ZnGeN₂ (space group I4̄2d) was studied in r²SCAN, where its cell volume per atom equals 11.4 A^3/atom. In the lab, ZnGeN2 (Pna21) shows a volume of 11.40 Å³/atom (diffraction). Within r²SCAN, Nb₅Si₃ (space group I4/mcm) is found to have a total magnetic moment per atom of 0.00 μB/atom. Ca₂VO₃ (space group Immm) was studied in r2SCAN+U, where its largest local moment equals 1.61 μB, its net magnetization equals 0.00 T and its energy of the lowest non-ferromagnetic order relative to the ferromagnetic state equals -154 meV per magnetic atom. ScSeS (space group P1̄) was studied in r2SCAN+rVV10, where its calculated band gap equals 1.18 eV. Nd₂Al₃Si(112̄1) surface (space group P6/mmm) was studied in r²SCAN, where its surface energy equals 1.27 J m⁻². Within r²SCAN, Li₄Ge₃ (space group C2/m) is found to have a calculated band gap of 0.00 eV. Within r²SCAN, LiScO₂ (space group P6₃/mmc) is found to have a bulk modulus of 119 GPa. Within r2SCAN+rVV10, pyrite-type MgTe₂ is found to have a mass per unit volume of 5.31 g cm⁻³, a ΔE vs. competing phases of -30 meV atom⁻¹ and an atomization energy per atom of 2.99 eV atom⁻¹. Within r²SCAN, Sc₃OsCu₂ (space group P3̄m1) is found to have a formation energy from the elements of -0.37 eV atom⁻¹. Within the RPA on formation and cohesion (on r2SCAN's orbitals), pyrite-type OsS₂ (space group Pa3̄) is found to have an E_coh (RPA) of 5.17 eV atom⁻¹ and a RPA energy of formation ΔEf of -0.45 eV atom⁻¹. As measured, OsS2 (Pa-3) has a cohesive energy of 5.19 eV per atom and a formation enthalpy of -35 kcal/mol, or -0.506 eV/atom (298 K). rock-salt VC was studied in r²SCAN, where its cell volume per atom equals 8.9 A^3/atom. Experiment gives it a volume of 9.14 Å³/atom (diffraction). α-Nb₂C (space group Pnma) was studied in r²SCAN, where its formation energy from the elements equals -0.59 eV atom⁻¹. Experimentally, Nb2C (β, hexagonal) has a formation enthalpy of -195.1 kJ/mol, or -0.674 eV/atom (298 K).